DFT (PBEsol) gives tetragonal barium peroxide a volume of 16 Å³/atom. In experiments on it, the volume is 16.52 Å³/atom (diffraction).

SevenNet-l3i5 (machine-learned potential) predicts that ZnSiO3 (Pmn21) has a volume of 14 Å³/atom. Experimentally, ZnSiO3 (C2/c) has a volume of 11.05 Å³/atom (diffraction).

DFT (PBEsol) predicts that NiCo4Fe5 (R-3m) (+2.25% biaxial strain in the (0001) plane) has a volume of 11 Å³/atom.

SevenNet-0 (machine-learned potential) predicts that YFeSi (P4/nmm) has a volume of 18 Å³/atom.